compound, space group, system, theory, remark, top optical phonon [cm-1], measured
CsKNa2Te2, P-3m1, -, DFT (PBEsol), without LO-TO splitting, 172, -
V3Mo2, R-3m, -0.75% uniaxial strain along [0001], DFT (PBEsol), without LO-TO splitting, 277, -
K2TeI6, Fm-3m, -, DFT (PBEsol), without LO-TO splitting, 166, -
Rb3LuBrCl5, P1, -, DFT (PBEsol), without LO-TO splitting, 264, -
Hg2SSe, I-42d, -, PET-OMAD-S (machine-learned potential), without LO-TO splitting, 259, -
Pt2Co3, R-3m, on the lattice of Pt2Cu3, DFT (PBEsol), without LO-TO splitting, 276, -
Mn7Ir, I4/mmm, -, DFT (PBEsol), doubtful; without LO-TO splitting, 307, -
BaCa2SeO6, R-3, -1% biaxial strain in the (0001) plane, r2SCAN meta-GGA, without LO-TO splitting, 703, -
CdHg4STe4, Imm2, -, PBEsol+D3(BJ), without LO-TO splitting, 261, -
rhombohedral perovskite KNbO3, -, +2% biaxial strain in the (11-20) plane, r2SCAN+D3(BJ), without LO-TO splitting, 610, unstrained KNbO3 (R3m): highest zone-centre phonon 600 cm⁻¹ (A1(TO) frequency)
Zn4SeSPo2, I-4, +2% uniaxial strain along [110], HSE06 hybrid DFT, without LO-TO splitting, 272, -
BaSr2NiO4, C2/c, at 7.5 GPa, HSE06 hybrid DFT, without LO-TO splitting, 671, -
BaPdAg2, R-3m, -, HSE06 hybrid DFT, without LO-TO splitting, 159, -
Mg3ZnSe4, Amm2, +1% biaxial strain in the (010) plane, DFT (PBEsol), without LO-TO splitting, 304, -
Ge5SSe2Te2, R3m, -, PET-OMAD-S (machine-learned potential), without LO-TO splitting, 233, -
Mg2ZnCdSe4, I-4, -, MACE-MPA-0 (machine-learned potential), without LO-TO splitting, 266, -
Ba2Mg2P2O, I4/mmm, -, r2SCAN meta-GGA, without LO-TO splitting, 408, -
Mg2PtAg, Pmmm, -, DFT (PBEsol), without LO-TO splitting, 307, -
Ba2HfS2Se2, I4/mmm, -, SG4, without LO-TO splitting, 363, -
AlNbO4, I-4m2, -, MACE-MPA-0+D3(BJ) (machine-learned potential), without LO-TO splitting, 670, -
Rb2AsAgCl6, Fm-3m, -, HSE06 hybrid DFT, without LO-TO splitting, 281, -
In4GaP3As2, R3m, -, PET-MAD-S 1.6 (machine-learned potential), without LO-TO splitting, 335, -
Sr4Mg2BiAsSb2, Pm, on the lattice of Ba4Mg2BiAsSb2, HSE06 hybrid DFT, without LO-TO splitting, 264, -
Mg3BN3, P4/mmm, -, HSE06 hybrid DFT, without LO-TO splitting, 1798, -